rVV10 run on WTaS₂Se₂ in P3m1 finished: atomic volume = 20.7 Å^3/atom
MACE-MPA-0 (machine-learned potential) run on Ag2VPO6 in C2/m finished: atomic volume = 13.3 Å^3/atom; vs experiment: volume = 12.33 Å³/atom (diffraction)
r2SCAN meta-GGA run on AlCuS₂ in P6₃/mmc (remark: without LO-TO splitting) finished: maximum zone-center phonon frequency (no LO-TO splitting) = 503 1/cm; vs experiment: AlCuS2 (I-42d): highest zone-centre phonon = 446 cm⁻¹ (single crystal, 300 K, Raman scattering)
HSE06 hybrid DFT run on Sn₂Zr in I4/mcm finished: calculated bandgap = 0.00 eV
DFT-LDA run on L12 Al₃Ti, under uniaxial strain of -0.5% in the [110] direction (remark: without LO-TO splitting) finished: maximum zone-center phonon frequency (no LO-TO splitting) = 361 1/cm
HSE06 hybrid DFT run on ZnScRbBr₆ in P312 finished: unit-cell parameter a = 6.871 Å, c-axis lattice parameter = 7.766 Å, ρ = 3.531 g/cm^3, average distance from each atom to its closest neighbor = 2.733 Å, mean interatomic distance between bromine and its 2 nearest neighbouring atoms = 2.646 Å
SG4 run on InAuMg₂Se₄ in Cm finished: density of states N(E) averaged over approximately E_F ± 0.2 eV = 0.062 states/eV per atom
PET-OMat-S (machine-learned potential) run on Sc2RuPd in P4/mmm, on the lattice of Sc2RuNi (remark: without LO-TO splitting) finished: maximum zone-center phonon frequency (no LO-TO splitting) = 345 1/cm